{"formula": "Ba3Al2MoO9", "sg": "P-3m1", "xc": "PBEsol", "average volume per atom [A^3/atom]": 12.1}
{"formula": "CTe2", "sg": "Pa-3", "case": "at 3 GPa", "xc": "rev-vdW-DF2", "average volume per atom [A^3/atom]": 29.7}
{"formula": "YPd2Ge2", "sg": "I4/mmm", "case": "+0.5% uniaxial strain along [100]", "xc": "HSE06", "average volume per atom [A^3/atom]": 18.2}
{"formula": "Al3PAsSb", "sg": "Cm", "case": "at 1 GPa", "xc": "HSE06", "average volume per atom [A^3/atom]": 23.6}
{"formula": "Al4P2AsSb", "sg": "Pmm2", "case": "at 2 GPa", "xc": "PBEsol", "average volume per atom [A^3/atom]": 22.5}
{"formula": "Cd2GeSiAs4", "sg": "I-4", "case": "at 6 GPa", "xc": "PBEsol", "average volume per atom [A^3/atom]": 22.5}
{"formula": "KRhSe₂", "sg": "R3m, #160", "case": "(0001)-plane biaxial strain: +3%", "xc": "HSE06", "average volume per atom [A^3/atom]": 23.7}
{"formula": "AgZnVO4", "sg": "I-4", "case": "+0.8% biaxial strain in the (100) plane", "xc": "HSE06", "average volume per atom [A^3/atom]": 15.8}
{"formula": "NbTiSi", "sg": "I4/mmm, #139", "xc": "r2SCAN", "average volume per atom [A^3/atom]": 15.7}
{"formula": "MnHfSb₂", "sg": "P-3m1, #164", "xc": "SevenNet-0 (machine-learned potential)", "average volume per atom [A^3/atom]": 22.8}
{"formula": "Cs₂HgPbSe₄", "sg": "I-4, #82", "xc": "HSE06", "average volume per atom [A^3/atom]": 38.1}
{"formula": "β-Ga2Se3", "sg": "Cc", "case": "+4.5% biaxial strain in the (010) plane", "xc": "r2SCAN", "average volume per atom [A^3/atom]": 27.0, "expt.": "unstrained Ga2Se3 (Cc): volume 24.56 Å³/atom (diffraction)"}
{"formula": "Nb₂WMo", "sg": "F-43m, #216", "xc": "r2SCAN", "average volume per atom [A^3/atom]": 16.7}
{"formula": "SbGa₂Al₃As₆", "sg": "P3m1, #156", "xc": "PET-OMat-S (machine-learned potential)", "average volume per atom [A^3/atom]": 25.3}
{"formula": "TiZrV₂N₄", "sg": "P3m1, #156", "xc": "BEEF-vdW", "average volume per atom [A^3/atom]": 11.7}
{"formula": "K2Li4BiAs", "sg": "Pmm2", "xc": "HSE06", "average volume per atom [A^3/atom]": 26.2}
{"formula": "In4NAs3", "sg": "P3m1", "case": "at 4.5 GPa", "xc": "GFN1-xTB (tight binding)", "average volume per atom [A^3/atom]": 23.0}
{"formula": "Ag₄InSn", "sg": "Amm2, #38", "xc": "PBEsol", "average volume per atom [A^3/atom]": 18.7}
{"formula": "ZrSn3S6Se2", "sg": "C2/m", "xc": "PET-OMat-S (machine-learned potential)", "average volume per atom [A^3/atom]": 25.2}
{"formula": "TlBiS₂", "sg": "R-3m, #166", "case": "P = 1 GPa", "xc": "LDA", "average volume per atom [A^3/atom]": 24.8, "expt.": "TlBiS2 (R-3m) at ambient pressure: volume 26.59 Å³/atom (295 K, diffraction)"}
{"formula": "CaAgIn", "sg": "I4/mmm, #139", "xc": "r2SCAN", "average volume per atom [A^3/atom]": 26.2}
{"formula": "Ti₃Mo₂Rh", "sg": "P4/mmm, #123", "xc": "PET-OMat-S (machine-learned potential)", "average volume per atom [A^3/atom]": 15.5}
{"formula": "ScAsS₃", "sg": "R3c, #161", "xc": "r2SCAN", "average volume per atom [A^3/atom]": 24.2}
{"formula": "KBSiS₄", "sg": "I-4, #82", "xc": "r2SCAN", "average volume per atom [A^3/atom]": 22.3}
{"formula": "AuCuZnAl", "sg": "F-43m", "xc": "HSE06", "average volume per atom [A^3/atom]": 14.6}
{"formula": "Pt2Rh", "sg": "I4/mmm", "xc": "HSE06", "average volume per atom [A^3/atom]": 14.6}
{"formula": "Ti₂Mo₂Ru", "sg": "I4/mmm, #139", "xc": "rMS-RPBEl", "average volume per atom [A^3/atom]": 15.2}
{"formula": "CaF2-type NiSi₂", "xc": "PBEsol", "average volume per atom [A^3/atom]": 13.1, "expt.": "volume 13.17 Å³/atom (diffraction)"}
{"formula": "Cu2GeS2Se", "sg": "Imm2", "case": "-0.5% biaxial strain in the (001) plane", "xc": "r2SCAN", "average volume per atom [A^3/atom]": 19.3}
{"formula": "Hf₂TiVN", "sg": "P4/mmm, #123", "xc": "PBEsol", "average volume per atom [A^3/atom]": 15.5}
{"formula": "In₄AlAs₂Bi₃", "sg": "Imm2, #44", "xc": "LDA", "average volume per atom [A^3/atom]": 31.6}
{"formula": "Hf₃TiRh₂", "sg": "P4mm, #99", "case": "(001)-plane biaxial strain: -1.5%", "xc": "PBEsol", "average volume per atom [A^3/atom]": 17.2}